Relaxed structures from a DFT study of interstitial Ta in AlF3 (R-3c)

They can include metastable forms and reference structures, such as a clean host or a free molecule. Learned potentials proposed many of the starting structures, and made any amorphous part.

A periodic cell (16 Al, 48 F and 1 Ta atoms, charge +3, atomic moments summing to 1.7 μB), relaxed in r2SCAN with forces of up to 0.36 eV/Å left:
65
Lattice="-4.884 -8.4593 0 -9.768 0 0 -4.884 -2.8198 -8.323" pbc="T T T"
Al -19.495 -11.241 -8.311
Al -14.707 -11.238 -8.314
Al -17.079 -7.072 -8.313
Al -12.174 -7.085 -8.295
F -13.677 -7.349 -7.372
F -11.853 -5.6 -7.385
F -14.198 -9.871 -7.256
F -9.29 -9.851 -7.302
F -16.108 -8.148 -7.3
F -11.189 -8.147 -7.294
F -8.757 -7.326 -7.266
F -6.837 -5.647 -7.263
F -8.833 -3.918 -7.27
F -11.247 -3.111 -7.306
F -6.336 -3.074 -7.284
F -13.709 -3.89 -7.238
Al -7.342 -4.204 -6.46
Al -9.738 -8.478 -6.283
Al -14.68 -8.424 -6.29
Al -12.224 -4.199 -6.288
F -10.761 -4.625 -5.296
F -10.793 -9.551 -5.223
F -15.636 -9.483 -5.192
F -8.346 -8.77 -5.208
F -13.22 -8.637 -5.245
F -10.26 -7.116 -5.223
F -15.1 -6.968 -5.241
F -13.182 -5.299 -5.206
F -12.617 -2.82 -5.206
F -8.291 -5.266 -5.12
F -6.015 -4.484 -5.069
F -7.803 -2.792 -5.145
Al -7.333 -9.845 -4.211
Al -12.237 -9.616 -4.215
Al -9.969 -5.764 -4.202
Al -14.497 -5.715 -4.153
Ta -7.408 -4.149 -3.453
F -9.473 -4.214 -3.223
F -8.757 -1.714 -3.161
F -11.726 -8.399 -3.091
F -6.92 -8.439 -3.14
F -13.661 -6.79 -3.076
F -8.775 -6.629 -3.121
F -6.306 -5.969 -3.076
F -11.315 -5.938 -3.122
F -4.517 -4.229 -3.123
F -11.233 -2.452 -3.128
F -6.305 -2.428 -3.106
F -3.874 -1.735 -3.132
Al -9.885 -2.72 -2.061
Al -7.357 -7.163 -2.013
Al -12.219 -7.032 -2
Al -4.752 -2.765 -1.998
F -8.221 -3.324 -1.397
F -5.87 -7.407 -1.057
F -7.707 -5.676 -1.051
F -5.848 -3.875 -1.05
F -13.17 -8.162 -1.013
F -8.355 -8.185 -1.011
F -10.749 -7.304 -1.034
F -12.69 -5.612 -1.037
F -10.737 -3.89 -1.039
F -3.356 -3.1 -1.007
F -10.17 -1.4 -0.983
F -5.326 -1.385 -1.04

A periodic cell (16 Al, 48 F and 1 Ta atoms, charge -1), relaxed in r2SCAN with forces of up to 0.66 eV/Å left:
65
Lattice="-4.884 -8.4593 0 -9.768 0 0 -4.884 -2.8198 -8.323" pbc="T T T"
Al -9.863 -11.192 -8.305
F -8.895 -3.903 -7.462
F -11.195 -8.152 -7.405
F -6.852 -5.58 -7.417
F -9.336 -9.862 -7.264
F -16.047 -8.044 -7.297
F -8.756 -7.368 -7.293
F -13.623 -7.34 -7.295
F -11.747 -5.598 -7.314
F -11.259 -3.089 -7.344
F -14.263 -9.85 -7.229
F -13.673 -3.834 -7.244
F -6.41 -3.116 -7.201
Al -7.545 -4.269 -6.427
Al -9.808 -8.474 -6.299
Al -12.174 -4.172 -6.261
Al -14.62 -8.383 -6.235
F -10.46 -7.087 -5.409
F -8.404 -8.839 -5.257
F -10.802 -9.527 -5.196
F -15.66 -9.384 -5.172
F -13.155 -8.694 -5.224
F -14.776 -6.963 -5.212
F -13.052 -5.275 -5.191
F -10.779 -4.538 -5.228
F -12.566 -2.757 -5.199
F -5.65 -4.481 -5.066
F -7.935 -2.638 -5.094
F -7.246 -6.612 -4.927
Al -7.337 -9.776 -4.165
Al -9.855 -5.954 -4.225
Al -12.24 -9.746 -4.131
Al -14.412 -5.595 -4.138
Ta -7.627 -4.9 -4.004
F -9.447 -7.602 -3.206
F -6.367 -2.538 -3.163
F -11.745 -8.429 -3.05
F -7.015 -8.388 -3.086
F -13.529 -6.741 -3.131
F -11.25 -5.896 -3.091
F -4.24 -4.157 -3.069
F -11.164 -2.354 -3.113
F -3.878 -1.729 -3.132
F -5.965 -5.832 -2.998
F -9.045 -3.807 -3.044
F -8.768 -1.443 -2.981
Al -7.932 -6.967 -2.393
Al -4.865 -2.773 -2.094
Al -12.215 -7.018 -2.028
Al -9.768 -2.619 -2.005
F -10.783 -3.846 -1.116
F -5.927 -3.83 -1.102
F -5.388 -1.315 -1.148
F -13.225 -8.08 -0.989
F -8.42 -8.007 -1.011
F -5.941 -7.353 -0.974
F -10.818 -7.234 -0.971
F -12.673 -5.584 -1.033
F -7.873 -5.545 -1.029
F -3.487 -3.08 -0.988
F -8.354 -2.978 -0.92
F -10.297 -1.348 -0.938
Al -9.847 -8.376 -0.043
Al -7.338 -4.191 -0.02
Al -2.434 -4.196 -0.018

A periodic cell (16 Al, 48 F and 1 Ta atoms, charge +4, atomic moments summing to 0.9 μB), relaxed in r2SCAN with forces of up to 0.17 eV/Å left:
65
Lattice="-4.884 -8.4593 0 -9.768 0 0 -4.884 -2.8198 -8.323" pbc="T T T"
Al -19.497 -11.237 -8.309
Al -14.709 -11.243 -8.27
Al -12.291 -7.085 -8.273
F -11.177 -8.08 -7.359
F -11.805 -5.606 -7.423
F -14.155 -9.874 -7.266
F -9.32 -9.839 -7.305
F -16.127 -8.197 -7.33
F -13.745 -7.335 -7.343
F -8.759 -7.318 -7.28
F -6.852 -5.667 -7.293
F -11.246 -3.074 -7.271
F -6.342 -3.088 -7.256
F -13.683 -3.895 -7.245
F -8.851 -3.919 -7.189
Al -7.336 -4.242 -6.458
Al -14.719 -8.472 -6.31
Al -9.747 -8.452 -6.288
Al -12.185 -4.204 -6.292
F -13.261 -8.638 -5.257
F -15.151 -7.03 -5.259
F -10.711 -4.601 -5.256
F -15.637 -9.539 -5.218
F -10.848 -9.505 -5.242
F -8.349 -8.801 -5.223
F -10.208 -7.07 -5.215
F -13.129 -5.354 -5.245
F -12.635 -2.868 -5.172
F -5.971 -4.577 -5.13
F -8.149 -5.222 -4.977
F -7.695 -2.892 -4.979
Al -14.454 -5.797 -4.265
Al -17.086 -9.866 -4.231
Al -12.267 -9.544 -4.197
Al -9.899 -5.734 -4.16
Ta -7.097 -4.14 -3.377
F -9.2 -4.172 -3.204
F -4.77 -4.17 -3.244
F -11.204 -2.485 -3.152
F -6.914 -8.465 -3.141
F -11.718 -8.308 -3.125
F -13.652 -6.719 -3.073
F -8.783 -6.682 -3.084
F -6.353 -5.997 -3.131
F -11.245 -5.863 -3.063
F -8.748 -1.669 -3.14
F -3.876 -1.712 -3.138
F -6.362 -2.285 -3.048
Al -9.867 -2.698 -2.053
Al -7.404 -7.225 -1.987
Al -12.196 -7.004 -1.986
Al -4.742 -2.659 -1.997
F -6.067 -3.937 -1.407
F -8.271 -3.245 -1.285
F -5.906 -7.398 -1.051
F -7.765 -5.681 -1.065
F -10.754 -3.895 -1.071
F -8.37 -8.271 -0.991
F -13.186 -8.145 -1.039
F -10.74 -7.326 -1.017
F -12.717 -5.615 -1.037
F -3.424 -3.169 -1.041
F -10.212 -1.384 -0.979
F -5.363 -1.43 -0.95
Al -12.194 -4.274 -0.004

A periodic cell (16 Al and 48 F atoms), relaxed in DD-RSH-CAM with forces of up to 0.18 eV/Å left:
64
Lattice="-4.884 -8.4593 0 -9.768 0 0 -4.884 -2.8198 -8.323" pbc="T T T"
F -13.626 -7.758 -7.493
F -11.195 -3.536 -7.508
F -11.169 -8.029 -7.359
F -9.523 -9.882 -7.327
F -16.082 -7.987 -7.307
F -8.745 -7.51 -7.326
F -7.101 -5.636 -7.347
F -13.642 -3.783 -7.314
F -8.737 -3.779 -7.339
F -6.304 -3.279 -7.327
F -14.646 -9.998 -7.164
F -12.175 -5.779 -7.154
Al -14.707 -8.47 -6.287
Al -9.823 -8.471 -6.291
Al -12.264 -4.24 -6.288
Al -7.383 -4.241 -6.289
F -14.769 -6.94 -5.412
F -12.338 -2.701 -5.429
F -10.899 -9.434 -5.255
F -13.333 -8.954 -5.272
F -10.124 -7.062 -5.252
F -8.461 -5.204 -5.256
F -10.885 -4.7 -5.266
F -8.473 -8.911 -5.229
F -6.032 -4.707 -5.238
F -7.666 -2.844 -5.234
F -15.787 -9.17 -5.077
F -13.339 -4.945 -5.079
Al -12.262 -9.883 -4.207
Al -7.382 -9.878 -4.21
Al -9.823 -5.652 -4.21
Al -4.936 -5.648 -4.211
F -6.303 -6.335 -3.329
F -3.864 -2.116 -3.347
F -11.975 -8.465 -3.176
F -13.613 -6.602 -3.182
F -8.759 -6.602 -3.157
F -11.186 -6.1 -3.164
F -9.526 -4.241 -3.168
F -11.168 -2.383 -3.194
F -8.74 -1.872 -3.158
F -6.316 -2.361 -3.146
F -7.291 -8.59 -2.996
F -4.851 -4.355 -3.01
Al -12.265 -7.061 -2.128
Al -7.382 -7.057 -2.128
Al -9.822 -2.831 -2.128
Al -4.939 -2.825 -2.137
F -7.477 -5.524 -1.262
F -5.013 -1.3 -1.249
F -13.345 -8.023 -1.095
F -10.914 -7.514 -1.073
F -6.007 -7.517 -1.096
F -12.554 -5.655 -1.08
F -10.908 -3.787 -1.098
F -8.475 -3.276 -1.059
F -3.566 -3.294 -1.114
F -10.122 -1.42 -1.087
F -8.458 -7.778 -0.918
F -6.014 -3.543 -0.924
Al -9.827 -8.469 -0.046
Al -4.939 -8.471 -0.046
Al -7.379 -4.241 -0.049
Al -2.501 -4.238 -0.049

A periodic cell (16 Al, 48 F and 1 Ta atoms, charge +5), relaxed in HSE06 with forces of up to 0.25 eV/Å left:
65
Lattice="-4.884 -8.4593 0 -9.768 0 0 -4.884 -2.8198 -8.323" pbc="T T T"
Al -7.369 -7.085 -8.295
Al -19.317 -11.187 -8.129
Al -12.186 -7.142 -8.025
F -6.278 -3.173 -7.461
F -14.259 -9.858 -7.393
F -8.87 -7.459 -7.393
F -11.666 -5.656 -7.37
F -13.655 -4.091 -7.39
F -11.296 -3.152 -7.371
F -16.148 -8.148 -7.315
F -13.735 -7.299 -7.324
F -8.806 -3.917 -7.258
F -11.219 -8.301 -7.231
F -7.062 -5.687 -7.157
F -9.185 -9.925 -7.069
Al -14.751 -8.477 -6.311
Al -12.186 -4.242 -6.322
Al -7.274 -4.153 -6.323
Al -9.729 -8.481 -6.2
F -7.709 -2.654 -5.427
F -15.681 -9.621 -5.289
F -13.272 -8.662 -5.32
F -10.155 -6.995 -5.323
F -13.058 -5.4 -5.286
F -10.715 -4.492 -5.29
F -5.796 -4.534 -5.295
F -12.741 -2.877 -5.313
F -8.3 -8.669 -5.188
F -15.127 -7.043 -5.233
F -10.754 -9.484 -5.083
F -8.155 -4.941 -4.761
Al -17.163 -9.922 -4.369
Al -12.358 -9.737 -4.336
Al -14.485 -5.666 -4.33
Al -9.997 -5.684 -4.268
F -6.844 -8.496 -3.266
F -6.716 -3.056 -3.269
F -8.913 -1.784 -3.256
F -11.289 -6.045 -3.211
F -6.269 -5.882 -3.153
F -4.452 -4.213 -3.185
F -11.399 -2.514 -3.183
F -3.956 -1.709 -3.234
F -11.907 -8.593 -3.09
F -13.683 -6.726 -3.135
F -8.737 -6.318 -3.073
F -9.55 -4.175 -3.1
Ta -7.629 -4.687 -2.688
Al -12.233 -7.095 -2.087
Al -4.707 -2.822 -2.125
Al -10.015 -2.664 -2.149
Al -6.789 -8.341 -1.613
F -8.361 -3.272 -1.351
F -6.139 -4.107 -1.253
F -10.463 -1.16 -1.258
F -10.739 -7.482 -1.164
F -8.349 -8.353 -1.055
F -12.568 -5.637 -1.098
F -5.394 -1.565 -1.12
F -13.206 -8.167 -1.011
F -7.875 -5.582 -1.006
F -10.791 -3.68 -0.958
F -3.436 -3.153 -1.03
F -5.736 -7.245 -0.894
Al -4.972 -0.05 -0.003

A periodic cell (16 Al, 48 F and 1 Ta atoms, net moment 1 μB), relaxed in HSE06 with forces of up to 0.47 eV/Å left:
65
Lattice="-4.884 -8.4593 0 -9.768 0 0 -4.884 -2.8198 -8.323" pbc="T T T"
Al -9.78 -11.217 -8.31
Al -12.23 -7.018 -8.315
F -6.766 -5.625 -7.532
F -8.984 -4.054 -7.541
F -11.167 -8.129 -7.375
F -11.31 -3.136 -7.383
F -9.331 -9.865 -7.268
F -16.04 -8.102 -7.325
F -13.617 -7.466 -7.305
F -8.719 -7.405 -7.268
F -11.785 -5.639 -7.253
F -6.409 -3.041 -7.323
F -14.267 -9.952 -7.209
F -13.722 -3.877 -7.245
Al -7.494 -4.292 -6.7
Al -9.793 -8.483 -6.257
Al -12.246 -4.196 -6.264
Al -14.64 -8.465 -6.241
F -10.35 -7.118 -5.271
F -10.867 -9.563 -5.237
F -15.699 -9.455 -5.206
F -8.43 -8.84 -5.159
F -13.199 -8.707 -5.179
F -14.879 -7.05 -5.197
F -10.843 -4.481 -5.246
F -12.642 -2.784 -5.217
F -7.381 -6.399 -5.054
F -13.071 -5.335 -5.145
F -5.601 -4.566 -5.103
F -8.148 -2.62 -4.859
Al -9.863 -5.724 -4.319
Ta -7.628 -4.613 -4.263
Al -7.33 -9.848 -4.163
Al -12.257 -9.721 -4.082
Al -14.474 -5.687 -4.134
F -6.351 -2.54 -3.19
F -6.912 -8.475 -3.073
F -11.649 -8.386 -3.093
F -13.604 -6.791 -3.081
F -11.22 -5.908 -3.131
F -11.117 -2.408 -3.15
F -3.853 -1.8 -3.119
F -6.239 -5.968 -3.022
F -4.391 -4.286 -3.008
F -8.897 -6.94 -2.949
F -9.04 -3.9 -2.906
F -8.712 -1.433 -2.848
Al -12.175 -7.017 -2.061
Al -4.888 -2.812 -2.09
Al -7.392 -7.088 -2.045
Al -9.767 -2.646 -1.977
F -10.815 -3.893 -1.163
F -5.401 -1.31 -1.222
F -12.675 -5.634 -1.055
F -7.765 -5.58 -1.093
F -5.969 -3.804 -1.071
F -13.194 -8.087 -0.993
F -10.767 -7.255 -1.014
F -5.899 -7.34 -1.035
F -3.515 -3.151 -0.997
F -10.319 -1.326 -0.963
F -8.312 -8.122 -0.911
F -8.413 -3.005 -0.818
Al -9.87 -8.426 -0.064
Al -12.198 -4.265 -0.05

A periodic cell (16 Al, 48 F and 1 Ta atoms, charge -1), relaxed in HSE06 with forces of up to 0.28 eV/Å left:
65
Lattice="-4.884 -8.4593 0 -9.768 0 0 -4.884 -2.8198 -8.323" pbc="T T T"
Al -9.795 -2.802 -8.266
Al -4.89 -2.836 -8.277
Al -17.027 -7.136 -8.244
F -11.236 -8.14 -7.351
F -11.693 -5.667 -7.392
F -13.615 -4.038 -7.406
F -14.178 -9.894 -7.268
F -16.046 -8.281 -7.336
F -8.677 -7.566 -7.283
F -13.68 -7.393 -7.333
F -8.738 -3.947 -7.333
F -9.258 -9.976 -7.225
F -6.302 -3.242 -7.228
F -6.849 -5.75 -7.134
F -11.184 -3.158 -7.143
Al -14.645 -8.472 -6.272
Al -12.22 -4.409 -6.311
Al -7.369 -4.272 -6.226
Al -9.093 -8.571 -5.847
F -13.241 -5.583 -5.377
F -11.08 -9.695 -5.296
F -12.906 -3.195 -5.277
F -7.97 -2.87 -5.266
F -15.595 -9.602 -5.199
F -13.291 -8.741 -5.207
F -10.06 -7.152 -5.212
F -15.113 -7.084 -5.243
F -8.369 -5.292 -5.18
F -10.842 -4.724 -5.193
F -5.902 -4.534 -5.168
F -7.619 -7.896 -5.083
Al -14.637 -5.739 -4.21
Ta -4.586 -2.197 -4.232
Al -7.561 -1.442 -4.191
Al -9.768 -5.741 -4.149
Al -7.215 -9.578 -4.036
F -9.869 -8.939 -3.354
F -4.282 -4.327 -3.375
F -6.562 -2.56 -3.261
F -8.931 -1.794 -3.157
F -12.112 -8.544 -3.074
F -13.688 -6.746 -3.102
F -8.684 -6.672 -3.074
F -11.196 -6.149 -3.145
F -6.268 -5.966 -3.091
F -9.444 -4.3 -3.1
F -11.204 -2.508 -3.073
F -6.634 -8.412 -2.867
Al -12.257 -7.101 -2.074
Al -7.294 -7.013 -2.006
Al -9.807 -2.868 -2.049
Al -4.681 -2.692 -1.777
F -12.596 -5.611 -1.107
F -7.793 -5.61 -1.079
F -5.82 -3.903 -1.113
F -8.316 -3.191 -1.078
F -13.274 -8.094 -1.006
F -8.378 -8.109 -1.022
F -10.846 -7.43 -0.989
F -10.744 -3.921 -0.953
F -10.21 -1.421 -1.014
F -5.936 -7.334 -0.872
F -3.353 -3.123 -0.757
F -5.437 -1.407 -0.846
Al -7.266 -4.292 -0.012

A periodic cell (16 Al, 48 F and 1 Ta atoms, charge -3, net moment 2 μB), relaxed in HSE06 with forces of up to 0.20 eV/Å left:
65
Lattice="-4.884 -8.4593 0 -9.768 0 0 -4.884 -2.8198 -8.323" pbc="T T T"
Al -9.723 -11.19 -8.271
Al -12.157 -6.942 -8.309
Al -16.967 -7.119 -8.228
F -11.103 -8.047 -7.392
F -13.55 -7.637 -7.406
F -11.012 -3.315 -7.359
F -9.321 -9.766 -7.286
F -13.518 -3.779 -7.319
F -6.275 -3.177 -7.285
F -16.062 -8.192 -7.204
F -8.669 -7.356 -7.204
F -6.797 -5.672 -7.204
F -11.861 -5.705 -7.089
F -8.685 -3.965 -7.09
F -14.354 -10.024 -7.012
Al -9.779 -8.365 -6.251
Al -12.07 -4.14 -6.261
Al -7.256 -4.235 -6.176
Al -14.663 -8.522 -6.139
F -14.806 -6.883 -5.387
F -10.969 -9.249 -5.276
F -12.226 -2.709 -5.29
F -8.488 -8.822 -5.181
F -13.197 -8.706 -5.159
F -10.15 -6.944 -5.205
F -13.12 -5.1 -5.171
F -5.94 -4.691 -5.152
F -10.665 -4.55 -5.164
F -7.731 -2.756 -5.247
F -4.824 -2.71 -5.224
F -8.258 -5.299 -5.097
F -15.596 -9.222 -4.939
Al -12.284 -9.822 -4.177
Al -14.522 -5.594 -4.156
Al -3.718 -1.945 -4.231
Al -9.704 -5.588 -4.109
F -11.757 -8.406 -3.164
F -13.493 -6.729 -3.194
F -6.186 -6.151 -3.248
F -6.537 -2.556 -3.222
F -8.708 -6.61 -3.053
F -11.127 -5.935 -3.083
F -4.431 -4.35 -3.064
F -9.267 -4.18 -3.067
F -8.817 -1.699 -3.105
F -11.184 -2.592 -2.823
F -6.955 -8.359 -2.735
Al -12.137 -7.041 -2.052
Al -7.234 -6.83 -2.001
Al -9.718 -2.803 -2.003
Ta -3.123 -1.499 -1.903
Al -5.519 -1.997 -1.818
F -7.382 -5.17 -1.402
F -6.917 -1.321 -1.161
F -13.304 -7.956 -1.07
F -10.753 -7.323 -0.999
F -12.551 -5.65 -0.994
F -10.186 -1.341 -0.97
F -5.819 -7.218 -0.921
F -10.617 -3.97 -0.886
F -3.252 -3.305 -0.906
F -8.423 -3.101 -0.871
F -5.829 -3.504 -0.825
F -8.226 -7.137 -0.59
Al -9.495 -8.484 -0.115

A periodic cell (16 Al, 48 F and 1 Ta atoms, charge -2, net moment 1 μB), relaxed in HSE06 with forces of up to 0.21 eV/Å left:
65
Lattice="-4.884 -8.4593 0 -9.768 0 0 -4.884 -2.8198 -8.323" pbc="T T T"
Al -9.696 -11.182 -8.253
Al -12.176 -6.96 -8.273
Al -9.7 -2.915 -8.312
Al -16.989 -7.059 -8.236
F -14.15 -9.865 -7.323
F -9.367 -9.746 -7.288
F -11.116 -8.007 -7.31
F -13.589 -7.411 -7.255
F -13.53 -3.777 -7.259
F -6.306 -3.152 -7.336
F -16.061 -8.141 -7.216
F -8.675 -7.359 -7.225
F -11.709 -5.609 -7.23
F -6.866 -5.612 -7.228
F -11.094 -3.11 -7.2
F -8.729 -3.869 -7.043
Al -14.66 -8.522 -6.179
Al -9.75 -8.37 -6.211
Al -12.098 -4.195 -6.228
Al -7.244 -4.182 -6.173
F -13.12 -5.369 -5.327
F -15.513 -9.566 -5.193
F -10.961 -9.152 -5.177
F -8.464 -8.917 -5.162
F -13.218 -8.68 -5.163
F -15.008 -7.035 -5.164
F -10.036 -6.935 -5.186
F -5.873 -4.713 -5.241
F -10.665 -4.597 -5.203
F -7.688 -2.704 -5.246
F -4.929 -2.639 -5.24
F -8.221 -5.212 -5.07
F -12.333 -2.926 -5.079
Al -12.304 -9.776 -4.162
Al -14.494 -5.594 -4.198
Al -3.793 -2.044 -4.168
Al -9.681 -5.564 -4.114
F -4.207 -4.21 -3.322
F -6.531 -2.494 -3.189
F -11.815 -8.41 -3.081
F -13.529 -6.667 -3.12
F -8.641 -6.551 -3.064
F -11.104 -5.964 -3.096
F -6.143 -5.83 -3.09
F -9.337 -4.146 -3.083
F -8.844 -1.685 -3.112
F -6.897 -8.327 -2.94
F -11.266 -2.514 -2.721
Al -7.143 -6.83 -2.094
Al -12.133 -7.004 -2.034
Al -9.737 -2.779 -1.999
Ta -3.163 -1.344 -1.857
Al -5.538 -2.059 -1.75
F -7.614 -5.476 -1.063
F -13.237 -7.92 -0.989
F -8.138 -7.817 -0.982
F -10.709 -7.349 -1.018
F -5.79 -7.255 -0.985
F -12.516 -5.586 -1.017
F -5.89 -3.691 -0.998
F -8.366 -3.17 -0.974
F -6.883 -1.333 -1.016
F -10.621 -3.913 -0.859
F -3.264 -3.2 -0.949
F -10.1 -1.327 -0.949
